First-principles data

[r²SCAN] V₂Au intermetallic (#12): lowest optical phonon at the zone centre (negative if imaginary) = 93.03 cm⁻¹
[r2SCAN+rVV10] Nb₃VCN₂ (#71): density of states within about 0.2 eV of the Fermi level = 0.514 states/eV per atom
[GGA-PBEsol] MgIrPtZn (F-43m): elastic Debye temperature = 325.8 K
[SOGGA] NbNi₂ intermetallic (#71): lowest optical phonon at the zone centre (negative if imaginary) = 172.6 cm⁻¹
[HSE] Sn₃Sb₂Se₆ (#162): volume = 29.0 Å³/atom
[DSH] TiGeO₄ (#65), +0.75% uniaxial strain along [001]: calculated smallest direct gap = 3.703 eV
[r²SCAN] BaLa₂Zn₃ intermetallic (#123): resistivity times mean free path, ρλ (along c) = 25.29 10⁻¹⁶ Ω m²
[SOGGA11] VNi₂Si₂ (vanadium nickel silicide) (#127): density of states within about 0.2 eV of the Fermi level = 0.824 states/eV per atom
[DSH] Föppl-structure lithium peroxide: calculated band gap = 7.13 eV; vs expt.: optical gap 3.0 eV (powder, 295 K, UV/Vis diffuse reflectance)
[r²SCAN] KTaP₂ (potassium tantalum phosphide) (#122) (remark: doubtful): mean electronic relative permittivity = 11.20, long-wavelength refractive index (mean over directions) = 3.346
[GGA-PBEsol] NiRhF₆ (nickel rhodium fluoride) (#148): density of states within about 0.2 eV of the Fermi level = 0.768 states/eV per atom, spin polarisation near the Fermi level = -59.42 %, largest spin moment on one atom = 1.744 μB
[LDA] Ba₂TiMnSe₆ (barium titanium manganese selenide) (#164), +2.25% biaxial strain in the (0001) plane, other dimensions held (remark: not the ground state): density of states within about 0.2 eV of the Fermi level = 0.327 states/eV per atom, spin polarisation near the Fermi level = -3.94 %, largest spin moment on one atom = 2.710 μB
[SevenNet-l3i5 (machine-learned potential)] CsLaS₂ (cesium lanthanum sulfide) (#194): energy of formation = -1.90 eV/atom
[HSE] MgY₂HfO₆ (magnesium yttrium hafnium oxide) (#148), on the lattice of MgLa2HfO6 (remark: without LO-TO splitting): top optical phonon = 661 cm-1
[MACE-MPA-0 (machine-learned potential)] In₂Ga₃P₃TeSe₂ (#25): energy of formation = -0.42 eV/atom
[HSE] FeIn₂Si (iron indium silicide) (#194) (remark: doubtful: it relaxed to a cell whose proportions differ from the given one's by over 8%): lowest optical phonon at the zone centre (negative if imaginary) = -363.2 cm⁻¹